Crystal & Symmetry & System & Method & Remark & Result & expt. \\
\hline
nitratine (NaNO3) & R-3c & Hg substituting for Na, 1 in 8 & DFT (r2SCAN) & - & computed widest gap near the Fermi level 1.691 eV; computed gap between filled and empty levels 0.462 eV & - \\
GeSiC2 & P3m1 & neutral Si-on-Ge antisite (site 1 of 2), under -1% of biaxial strain in the (0001) plane, 32-atom cell & hybrid DFT (HSE06) & - & computed widest gap near the Fermi level 2.600 eV; computed gap between filled and empty levels 2.600 eV & - \\
MnAl$_{2}$Te$_{4}$ & #121 & lead dopant on an aluminum site, substitution level 1/8 & hybrid DFT (HSE06) & doubtful: a missing or small moment may come from starting with too little spin, or none & computed widest gap near the Fermi level 0.725 eV; computed gap between filled and empty levels 0.000 eV; net spin moment of the cell 0.000 μB & - \\
beta-Mg$_{2}$P$_{2}$O$_{7}$ & - & neutral oxygen vacancy (site 2 of 3), 33-atom host supercell & HSE06@PBE & - & computed widest gap near the Fermi level 6.717 eV; computed gap between filled and empty levels 6.717 eV & - \\
SiGeO$_{4}$ & #65 & neutral oxygen vacancy (next to 2 Ge and 1 Si), 24-atom host supercell & HSE06@PBE & - & computed widest gap near the Fermi level 2.942 eV; computed gap between filled and empty levels 2.942 eV & - \\
BiSbTe$_{3}$ & - & neutral bismuth vacancy in a sheet, 20-atom host supercell & HSEsol & - & computed widest gap near the Fermi level 0.935 eV; computed gap between filled and empty levels 0.000 eV & - \\
BP & #119 & sulfur dopant on a phosphorus site, doped at 1 in 16, biaxially strained by +1.6% in the (001) plane & DFT-PBE & - & computed widest gap near the Fermi level 0.846 eV; computed gap between filled and empty levels 0.000 eV & undoped BP (zinc blende, F-43m): band gap 2.0 eV \\
Mo4Se4TeS3 & Cm & - & PBE+D3(BJ) & - & computed widest gap near the Fermi level 0.618 eV; computed gap between filled and empty levels 0.618 eV & - \\
CdZnO$_{2}$ & #156 & neutral cadmium-on-zinc antisite (site 2 of 2), 32-atom host supercell & hybrid DFT (HSE06) & - & computed widest gap near the Fermi level 1.223 eV; computed gap between filled and empty levels 1.223 eV & - \\
BN & Fmm2 & neutral H interstitial, under +0.75% of biaxial strain in the (010) plane, 24-atom cell & DFT (LDA) & doubtful: the moment doesn't fit the electron count, so bands are partly filled on this k-mesh & computed widest gap near the Fermi level 3.066 eV; computed gap between filled and empty levels 0.000 eV & undoped BN (hexagonal, P63/mmc): band gap 6.5 eV (approximate) \\
polar orthorhombic ZrO$_{2}$ & - & - & HSE06@PBE & - & computed widest gap near the Fermi level 5.890 eV; computed gap between filled and empty levels 5.890 eV & ZrO2 (phase not stated): band gap 5.8 eV \\
MgSc$_{2}$S$_{4}$ & #141 & yttrium dopant on a scandium site, substitution level 1/8 & DFT (LDA) & - & computed widest gap near the Fermi level 1.393 eV; computed gap between filled and empty levels 1.393 eV & undoped MgSc2S4 (Fd-3m): band gap 3.0 eV (powder, 300 K, optical) \\